Formula & Symmetry & System & Method & Remark & Result & lab value \\
\hline
trigonal In3P2Sb & P3m1, No. 156 & antimony-site selenium, 1 in 4 & RPBE & doubtful: it includes the strain energy of another functional's geometry & energy of substitution -0.68 eV & - \\
monoclinic ZnSn2O3 & P21/m, No. 11 & - & PBE+D3(BJ) & - & V/N 17.3 Å3/atom & - \\
orthorhombic Ir2TaZrSi2 & Pmn21, No. 31 & (100) face, 7.7 Å film & DFT (r2SCAN) & - & density of states within about 0.2 eV of the Fermi energy 0.606 states/eV per atom & - \\
K & Im-3m & - & DFT (PBEsol) & doubtful & cell length a 5.211 Å; average nearest-neighbor distance ⟨d_NN⟩ 4.513 Å; average distance from K to its 8 nearest neighbors 4.513 Å & a = 5.24 Å (9 K) \\
CdI2-type MgBr2 & P-3m1 & Te substituting for Br, under -0.5% of biaxial strain in the (0001) plane, 1 in 18 & BLYP+D3(BJ) & doubtful: it includes the strain energy of another functional's geometry & energy of substitution 3.60 eV & - \\
Cd5S4Se & Imm2 & (100) surface, 4.2 Å film & DFT (PBEsol) & - & EA 3.86 eV & - \\
tetragonal MoWO6 & P4mm, No. 99 & molybdenum-site tantalum, 1 in 4 & DFT (r2SCAN) & - & cell length a 5.329 Å; cell parameter along the c axis 3.996 Å; ⟨d⟩ from the doped site to its 5 NNs 1.930 Å; change in cell volume per atom 0.831 % & - \\
1T-PtSSe & - & two-dimensional (2D) nanosheet, 1 layer & PBE+D3(BJ) & - & average nearest-neighbor distance ⟨d_NN⟩ 2.442 Å; vertical distance between the top and bottom atoms 2.573 Å; cell length a 3.619 Å & - \\
monoclinic Cu2GeSe3 & Cc, No. 9 & (010) face, 11.9 Å film & DFT (PBE) & - & EA 4.68 eV & - \\
alpha′-FeCo & - & (110) face, 9.9 Å film & DFT (PBEsol) & - & net spin moment 2.22 μ_B/atom & - \\
orthorhombic AlGa4As5 & Imm2, No. 44 & - & HSE06@PBE & - & theoretical minimum direct band gap 1.394 eV & Al0.2Ga0.8As (alloy, F-43m): band gap = 1.7 eV (film, host layers of quantum well solar cell) \\
orthorhombic NbTaN2 & Pmm2, No. 25 & neutral vacant nitrogen site (next to 2 Nb and 4 Ta), 32-atom cell & DFT (PBE) & - & mean outward relaxation of the nearest neighbours around the defect 0.012 Å; greatest distance moved by any host atom 0.015 Å & - \\
NaLaO2 & I41/amd & (001) surface, 5.7 Å film & MACE-MPA-0 (machine-learned potential) & - & surface formation energy 0.53 J m-2 & - \\
orthorhombic GeS & Pnma & sheet, 3 layers & DFT (LDA) & - & theoretical E_g 0.93 eV & GeS (Pnma): band gap = 1.6 eV (nanostructure, 60 layers, absorption edge) \\
monoclinic GaIn2AsP2 & Cc, No. 9 & (010) face, 6.2 Å film & DFT (LDA) & - & EA 4.83 eV & - \\
tetragonal Ni6GeSi & P4/mmm, No. 123 & neutral nickel on the germanium site, 32-atom cell, from the pure elements & DFT (LDA) & doubtful: it includes the strain energy of another functional's geometry & E_f 2.12 eV & - \\
trigonal ZnHgSe2 & P3m1, No. 156 & (11-20) face, 8.5 Å film & hybrid DFT (HSE06) & - & theoretical E_g 1.99 eV & - \\
orthorhombic SnTiS4 & Imma, No. 74 & (110) face, 7.5 Å film & DFT (PBEsol) & - & theoretical minimum direct band gap 0.593 eV & - \\
monoclinic WNiO4 & - & - & hybrid DFT (HSE06) & - & net spin moment 0.33 μ_B/atom & - \\
monoclinic MgSiO3 & C2/m, No. 12 & - & DFT (PBEsol) & - & effective mass of electrons 0.42 m₀ & - \\
monoclinic MoWS2Se2 & Cm, No. 8 & - & DFT (PBEsol) & - & theoretical minimum direct band gap 1.419 eV & MoWS2Se2 (alloy, P63/mmc): optical gap = 1.74 eV (nanostructure, UV-Vis absorbance) \\
CaZn3O4 & Amm2 & (010) surface, 3.9 Å film & PBEsol+D3(BJ) & doubtful: the cells may differ in a second way, such as a distortion that only some of them made, so their differences needn't come from the stated change & theoretical E_g 0.00 eV & - \\
trigonal SnSiGe2 & P3m1, No. 156 & neutral germanium on the tin site (site 2 of 3), 36-atom cell & HSE03 & doubtful: the step to a band edge, which was taken from another method's bands, may not hold here & theoretical HOMO-LUMO gap 0.000 eV & - \\
monoclinic NbZrHfS6 & Cm, No. 8 & - & PBE+D3(BJ) & doubtful & density of states within about 0.4 eV of the Fermi energy 0.316 states/eV per atom & - \\
cubic DyMg & Pm-3m, No. 221 & (110) face, 5.3 Å film & DFT (PBEsol) & - & surface formation energy 0.59 J m-2 & - \\
CdTiCl6 & C2 & - & LAK & doubtful & effective mass of electrons 2.76 m₀ & - \\
C15 TiCo2 & Fd-3m & - & DFT (PBEsol) & - & density of states within about 0.4 eV of the Fermi energy 1.391 states/eV per atom & - \\
alpha-CsSO2F & Pnma, No. 62 & (010) face, 12.6 Å film & DFT (PBEsol) & - & theoretical minimum direct band gap 4.243 eV & - \\
B1 ScN & - & - & DFT (r2SCAN) & - & Hill-averaged shear modulus G_H 167.7 GPa; Young's modulus (Voigt–Reuss–Hill average) 398.3 GPa; elastic constant C11 417.5 GPa; elastic constant C12 110.3 GPa; elastic constant C44 177.7 GPa; Poisson's ratio ν_H in the Hill approximation 0.188 & - \\
tetragonal KRbCl2 & P4/mmm, No. 123 & (110) face, 12.5 Å film & DFT (LDA) & - & average nearest-neighbor distance ⟨d_NN⟩ 3.065 Å; slab thickness between the outermost nuclei 9.531 Å; minimum interatomic distance 3.014 Å & - \\
rhombohedral B2NP & R3m, No. 160 & - & SevenNet-0 (machine-learned potential) & without LO-TO splitting & maximum zone-center phonon frequency (no LO-TO splitting) 936 cm-1 & - \\
rhombohedral InSe & R3m, No. 160 & two-dimensional (2D) nanosheet, 3 layers & HSE06@PBE & - & theoretical minimum direct band gap 1.430 eV & bulk InSe (rhombohedral, R3m): smallest direct gap = 1.35 eV \\